Computed values

[r²SCAN] Zr2Ni2Be15 (R-3m): atomic volume = 9.7 Å³ per atom
[r2SCAN+U] VB2O4 (C2/c): atomic volume = 8.0 Å³ per atom
[r2SCAN+U] LaCrO3 (Pnma): atomic volume = 11.8 Å³ per atom; vs lab value: volume 11.68 Å³/atom (11 K, diffraction)
[r²SCAN] Ba2YbTaO6 (Fm-3m): atomic volume = 14.8 Å³ per atom; vs lab value: volume 14.77 Å³/atom (diffraction)
[r2SCAN+rVV10] CuHgTe2 (I-42d): atomic volume = 29.0 Å³ per atom
[r²SCAN] Hf3ZrN (C2/m): atomic volume = 18.8 Å³ per atom
[r2SCANh] BaGe2 (Pnma): atomic volume = 30.6 Å³ per atom; vs lab value: BaGe2 (I41/amd): volume 27.93 Å³/atom (diffraction)
[r2SCAN+U] TlMnF6 (P-1): atomic volume = 13.9 Å³ per atom
[r2SCAN+rVV10] InSiS3 (I4/m): atomic volume = 26.2 Å³ per atom
[r²SCAN] V2MoRe (Fm-3m): atomic volume = 14.0 Å³ per atom
[r²SCAN] Ti4NiBi2 (I4/mcm): atomic volume = 19.4 Å³ per atom
[r²SCAN] Sr6Y2Al4O15 (P2/c): atomic volume = 14.3 Å³ per atom